First-principles data

wurtzite gallium(III) nitride (space group P6₃mc, #186) by hybrid DFT (HSE06) -> bulk modulus in HSE06 199 GPa, shear modulus in HSE06 116 GPa, Young's modulus in HSE06 291 GPa; vs measured: bulk modulus 210 GPa (wurtzite, 300 K, adiabatic, from the measured elastic constants), shear modulus 118 GPa, Young's modulus 294 GPa
(001) Li₂BaMgTe₃ surface (space group C2/m, #12) by DFT (r2SCAN) -> surface energy 0.34 J/m2
FeSi-type osmium monosilicide (space group P2₁3, #198) by DFT (r2SCAN) -> volume 13.5 Å³/atom; vs measured: volume 13.22 Å³/atom (diffraction)
PbGd₈O₁₃ (space group P2₁/m, #11) by hybrid DFT (HSE06) -> calculated band gap 3.45 eV
(01-14) Li₂HoYTe₄ surface (space group P3m1, #156) by r2SCAN+rVV10 -> surface energy 0.47 J/m2
Zn₂SiS₄ (space group Pnma, #62) by HSE06+D3 -> formation energy -0.80 eV/atom
Mn₂Co₃Ni (space group Cmmm, #65), hydrogen interstitial defect (Hᵢ) by DFT (r2SCAN) -> binding energy of one added H atom 0.17 eV, volume that one added H atom takes up 3.5 Å³, change of the cell's net moment with one H atom added 0.64 μB, net moment lost on adding one H atom -0.64 μB
Ni11Fe2O14 (space group P-1) by r2SCAN+U -> density 6.37 g/cm³, energy above competing phases 35 meV/atom